Calculated properties

Rb3AgO(NO3)F (space group P-6) / r2SCAN / heat of formation -1.27 eV per atom
MoNi2Si2 (space group I4/mmm) / r2SCAN (remark: the magnetic order is undecided) / max. atomic moment 0.63 μ_B / saturation magnetisation μ_0M_s 0.17 T / magnitude of the spin polarisation P at the Fermi energy 25 % / energy by which FM order is favored over the best competing order 2 meV per magnetic atom
Ho3Fe11B4 (space group P6/mmm) / r2SCAN (remark: 4f moments left out; the magnetic order is undecided) / max. atomic moment 2.82 μ_B / saturation magnetisation μ_0M_s 0.64 T / magnitude of the spin polarisation P at the Fermi energy 44 % / energy by which FM order is favored over the best competing order -18 meV per magnetic atom
NiFeHfO5 (space group P21/c) / r2SCAN+U / calculated E_gap 0.51 eV
BaFeInO4 (space group P2_1) / r2SCAN+U / magnetic moment per atom 0.00 μ_B/atom
BaTa2Zn6 (space group P-6m2), spin-restricted / r2SCAN / V/N 20.0 Å3/atom
MnRhO2(SeO3) (space group P2_1/c) / r2SCAN+U+rVV10 (remark: the magnetic order is undecided) / max. atomic moment 3.54 μ_B / saturation magnetisation μ_0M_s 0.55 T / magnitude of the spin polarisation P at the Fermi energy 50 % / energy by which FM order is favored over the best competing order 0.0 meV per magnetic atom
Sc2Fe3Si3 (space group P4/nmm) / r2SCAN / theoretical density 4.88 g/cm3 / formation energy with respect to competing phases 91 meV per atom / E_coh 5.00 eV per atom / density of states at the Fermi energy 0.48 per eV per atom
Rb2YSbS4 (space group R-3m) / vdW-DF3-opt2 / heat of formation -1.38 eV per atom
Ti4Mn2C (space group Fd-3m) / r2SCAN / theoretical density 5.31 g/cm3 / formation energy with respect to competing phases 48 meV per atom / E_coh 5.03 eV per atom / density of states at the Fermi energy 0.72 per eV per atom
ZrNb3Fe8 (space group P3m1) / r2SCAN / theoretical density 8.05 g/cm3 / formation energy with respect to competing phases 16 meV per atom / E_coh 5.25 eV per atom / density of states at the Fermi energy 0.84 per eV per atom
Fe2O2(OH) (space group P1) / r2SCAN+U+rVV10 / B_0 99 GPa
Y2ZrGeSe6 (space group P2_1/c), spin-restricted / r2SCAN+rVV10 / heat of formation -1.54 eV per atom
BaSr6Ta4V2O21 (space group C2) / r2SCAN / B_0 134 GPa
YMnNi (space group Imma) / r2SCAN / magnetic moment per atom 1.07 μ_B/atom
Cs6CdBr6Cl2 (space group Fm-3m), (110)-oriented surface / r2SCAN+rVV10 (remark: perhaps lowered by a distortion) / γ_surf 0.24 J/m^2
B3PS2 (space group R3m) / diffusion Monte Carlo on cohesion (with LDA's fixed nodes, against r2SCAN+rVV10) / change in cohesive energy on going from DFT to diffusion QMC -0.18 eV per atom
Ce2Co3P2N2 (space group I4/mmm) / r2SCAN+rVV10 / theoretical density 7.26 g/cm3 / formation energy with respect to competing phases 192 meV per atom / E_coh 5.47 eV per atom / density of states at the Fermi energy 0.38 per eV per atom
ZrTa2Ge3 (space group P2_1/c) / r2SCAN / theoretical density 10.58 g/cm3 / formation energy with respect to competing phases 83 meV per atom / E_coh 6.02 eV per atom
CrPt5Ge6 (space group P2_1/m) / r2SCAN / max. atomic moment 2.82 μ_B / saturation magnetisation μ_0M_s 0.00 T / magnitude of the spin polarisation P at the Fermi energy 0.00 % / energy by which FM order is favored over the best competing order -45 meV per magnetic atom
MnSiO4 (space group I4_1md), (110)-oriented surface / r2SCAN / γ_surf 1.32 J/m^2
V2O3 (space group C2/c) / r2SCANh / calculated E_gap 1.40 eV; vs measured: band gap = 0.75 eV (monoclinic, antiferromagnetic insulator, single crystal, optical conductivity)
RhOF (space group Pmn2_1) / HSE06 / calculated E_gap 2.13 eV
TaPtCu (space group Imm2) / r2SCAN / heat of formation -0.44 eV per atom